Computed values

Q: What does DFT-r2SCAN give for Ti$_{2}$Au$_{3}$ (space group P4/nmm, #129)?
A: The electronic DOS in a window of about ±0.2 eV centered on the Fermi energy is 0.461 states/eV per atom, the spin polarization near the Fermi level is 17.35 % and the maximum atom-resolved spin moment is 0.489 μB.

Task: estimate the GFN1-xTB (tight binding) result for Al$_{4}$NPAs$_{2}$ (space group P$\bar{4}$2m, #111) (+2% biaxial strain in (001), no Poisson relaxation) (remark: without LO-TO splitting).
Answer: top zone-centre optical mode 372 1/cm

Task: estimate the rVV10 result for Sc$_{2}$In$_{2}$Se$_{5}$S (space group Cm, #8).
Answer: shear modulus (VRH average) 16.45 GPa, E$_{VRH}$ 42.94 GPa, Poisson's ratio from the Hill-averaged bulk and shear moduli 0.305 and hole effective mass m$_{h}$* harmonically averaged over directions 0.373 m0

Q: What does PBEsol+SOC give for MnCN$_{2}$ (space group P$\bar{6}$m2, #187)?
A: The maximum atom-resolved spin moment is 4.281 μB and the maximum magnitude of the site-projected orbital moment is 0.001 μB.

Q: What does MS0 give for La2PtAuZn4 (space group Amm2) (remark: doubtful: it includes the strain energy of another functional's geometry)?
A: The enthalpy of formation is -0.66 eV per atom.

Task: estimate the DFT-r2SCAN result for Ag$_{6}$N$_{2}$O$_{6}$SeS (space group R3, #146).
Answer: static dielectric constant 8.7

Q: What does TASK give for TlHgInCl$_{6}$ (space group P312, #149)?
A: The hole effective mass m$_{h}$* harmonically averaged over directions is 1.205 m0.

Task: estimate the DFT-PBEsol result for Ti$_{3}$ZrRu$_{4}$ (space group Pmmm, #47).
Answer: intrinsic resistivity at 300 K 6.3 micro-ohm cm

Task: estimate the DFT-PBEsol result for BaLuIn$_{2}$ (space group P4/mmm, #123).
Answer: enthalpy of formation -0.44 eV per atom

Task: estimate the DFT-r2SCAN result for WNbAl10 (space group P312).
Answer: density ρ 4.867 g cm⁻³, nearest-neighbor distance averaged over all atoms 2.754 angstrom, unit-cell edge length a 4.914 angstrom, length of lattice vector c 8.918 angstrom and average nearest-neighbor distance at the 12-coordinate Nb site 2.814 angstrom

Q: What does DD-PBE0 give for KTlS$_{5}$ (space group Cm, #8)?
A: The calculated E$_{g}$^dir is 3.091 eV.

Q: What does DFT-PBEsol give for In$_{2}$SnPb (space group I$\bar{4}$m2, #119) (-2% strain applied along the [010] axis)?
A: The softest optical mode frequency at q = 0 (negative if unstable) is 56.88 1/cm.

Q: What does SevenNet-l3i5 (machine-learned potential) give for W (space group Pm-3n)?
A: The mean atomic volume is 16.5 Å³/atom.
When it is measured, the volume is 16.42 Å³/atom (diffraction).

Q: What does PET-OMat-S (machine-learned potential) give for LiVCoAl (space group F$\bar{4}$3m, #216)?
A: The mean atomic volume is 12.0 Å³/atom.

Task: estimate the PET-OMAD-S (machine-learned potential) result for Ca$_{2}$Rh$_{3}$As (space group R$\bar{3}$m, #166).
Answer: mean atomic volume 17.1 Å³/atom

Task: estimate the HSE12 result for In$_{3}$Ga$_{3}$AlSb$_{7}$ (space group R3m, #160).
Answer: calculated E$_{g}$^dir 0.573 eV

Q: What does HSEsol give for antiperovskite Lu$_{3}$AlC (remark: without LO-TO splitting)?
A: The top zone-centre optical mode is 412 1/cm.

Task: estimate the DFT-HSE06 result for Hf4CuGeC2 (space group P-6m2) (remark: doubtful: the average over energy may be far from the value at the Fermi level itself, and can even change the other way).
Answer: electronic DOS in a window of about ±0.2 eV centered on the Fermi energy 0.378 states/eV per atom

Q: What does DFT-PBEsol give for CsRbPtH$_{2}$ (space group R3m, #160)?
A: The static dielectric constant is 6.2.

Q: What does optPBE-vdW give for Ni$_{2}$AuIn (space group P4/mmm, #123)?
A: The mean atomic volume is 15.1 Å³/atom.

Task: estimate the SCAN+rVV10 result for Al2Ga2Sb3As (space group P3m1) (remark: doubtful: the cell isn't fully relaxed).
Answer: hole effective mass m$_{h}$* harmonically averaged over directions 0.094 m0

Task: estimate the DFT (LDA) result for rock salt ScN (space group Fm$\bar{3}$m, #225).
Answer: Poisson's ratio from the Hill-averaged bulk and shear moduli 0.194, v$_{L}$ (polycrystal) 10.15 km s⁻¹, speed of sound (shear waves, polycrystal) 6.256 km s⁻¹ and Debye temperature from elastic wave velocities 928.0 K
As measured, it has a Debye temperature of 721 K.

Q: What does DFT-HSE06 give for MgZnSe$_{2}$ (space group R$\bar{3}$m, #166) (under biaxial strain of +2% in the (0001) plane)?
A: The calculated VBM–CBM gap is 1.15 eV.

Task: estimate the DFT-HSE06 result for HfSnO4 (space group Cmmm) (-4.5% biaxial strain in the (001) plane).
Answer: calculated VBM–CBM gap 4.47 eV

Q: What does MACE-MPA-0 (machine-learned potential) give for Sr$_{4}$NiPtCu$_{2}$P$_{4}$ (space group Imm2, #44) (under biaxial strain of +1% in the (001) plane) (remark: without LO-TO splitting)?
A: The top zone-centre optical mode is 284 1/cm.

Q: What does DFT-HSE06 give for Pb$_{3}$SeTe$_{2}$ (space group P$\bar{3}$m1, #164)?
A: The calculated VBM–CBM gap is 0.92 eV.

Task: estimate the DFT (LDA) result for BaPtGe$_{3}$ (space group I4mm, #107).
Answer: calculated VBM–CBM gap 0.00 eV

Task: estimate the DFT-HSE06 result for CdCu$_{4}$ (space group I4/m, #87).
Answer: softest optical mode frequency at q = 0 (negative if unstable) 110.5 1/cm

Task: estimate the SG4 result for Zn2Sn2As3Sb (space group C2) (-2.4% biaxial strain in the (001) plane).
Answer: softest optical mode frequency at q = 0 (negative if unstable) 43.29 1/cm

Task: estimate the PBEsol+D3 result for Cs$_{2}$ZnCl$_{4}$ (space group I4/mmm, #139).
Answer: calculated VBM–CBM gap 3.50 eV

Q: What does DFT-HSE06 give for Pb$_{5}$S$_{4}$Se (space group C2/m, #12) (remark: doubtful)?
A: The hole effective mass m$_{h}$* harmonically averaged over directions is 0.144 m0.

Task: estimate the DFT-PBEsol result for Zr$_{3}$AgAl$_{3}$Si$_{2}$ (space group P$\bar{6}$2m, #189).
Answer: K$_{0}$ 132 GPa